Simulation summary

| formula | space group | case | method | remark | result | experimental value |
|---|---|---|---|---|---|---|
| GeSi₃C₃Sn | P3m1 | +0.8% [11-20] uniaxial strain | PBE+D3(BJ) | - | volume 14.1 Å³ per atom | - |
| TaNO | C2/m | biaxial ε∥ = +2%, (001) plane | DFT (PBEsol) | - | calculated smallest direct gap 2.414 eV | unstrained TaNO (C2/m): smallest direct gap = 2.59 eV (powder, optical) |
| B2PN | - | sheet | DFT (PBEsol) | - | electron affinity 3.24 eV | - |
| ordered Si₀.₅Ge₂.₅N₄ | I-4 | biaxial ε∥ = -2%, (001) plane | PET-OMAD-S (machine-learned potential) | - | energy relative to the unstrained cell 6.795 meV/atom; mean in-plane stress, positive in tension -4.823 GPa | - |
| Zn₂PH | P-6m2 | - | DFT (PBEsol) | - | formation energy 0.14 eV per atom | - |
| WNbC | P3m1 | - | DFT (PBEsol) | - | volume 13.0 Å³ per atom | - |
| ScCo₆Ge₆ | P6/mmm | - | DFT (LDA) | - | volume 12.3 Å³ per atom | - |
| ZrSi₆C₄Ge₃ | R3m | - | DFT (PBE) | - | calculated band gap 0.00 eV | - |
| Li2TaNbO6 | R-3 | at 8 GPa | DFT (PBEsol) | - | lattice constant a 5.071 Å; lattice constant c 13.56 Å; density 6.328 g/cm³; mean distance to the nearest neighbour 1.930 Å; shortest distance from Ta to its first shell of neighbours 1.967 Å; longest distance from Ta to its first shell of neighbours 1.967 Å | - |
| NaAgO | I4/mmm | - | DFT (PBEsol) | - | calculated smallest direct gap 1.433 eV | - |
| Fe₄CoNi₃ | P4mm | biaxial ε∥ = +2.4%, (100) plane | MEAM (force field) | - | energy relative to the unstrained cell 13.39 meV/atom; mean in-plane stress, positive in tension 7.554 GPa | - |
| Cd₃S₂Se | P-3m1 | +1.5% biaxial strain parallel to (10-10), zero out-of-plane strain | DFT (r2SCAN) | doubtful: it includes the strain energy of another functional's geometry | energy relative to the unstrained cell -2.601 meV/atom | - |
| InP (indium phosphide) | P6₃/mmc | - | MS2 | - | density of states within about 0.2 eV of the Fermi level 0.309 states/eV per atom; mean Fermi velocity 6.045 10⁵ m/s; energy relative to the wurtzite structure 287.0 meV/atom | - |
| PbVO₃ | P4mm | - | DFT (PBEsol) | - | density of states within about 0.2 eV of the Fermi level 0.406 states/eV per atom; spin polarisation near the Fermi level 99.96 %; largest spin moment on one atom 0.961 μB | - |
| EuSrTi2O6 | P4/mmm | - | MACE-MPA-0 (machine-learned potential) | - | elastic constant C44 104.4 GPa | - |
| wurtzite indium nitride | - | - | DFT (PBEsol) | - | elastic constant C44 47.53 GPa; Poisson's ratio (Hill average) 0.325; Vickers hardness (empirical estimate) 8.105 GPa; longitudinal speed of sound in a polycrystal 5.472 km/s; transverse speed of sound in a polycrystal 2.789 km/s; elastic Debye temperature 373.1 K | nanoindentation hardness = 8.8 GPa (295 K, nanoindentation on the basal faces), Debye temperature = 660 K (wurtzite, calorimetric, calorimetry); InN (P63mc): C44 = 55 GPa (film, grazing-incidence inelastic x-ray scattering) |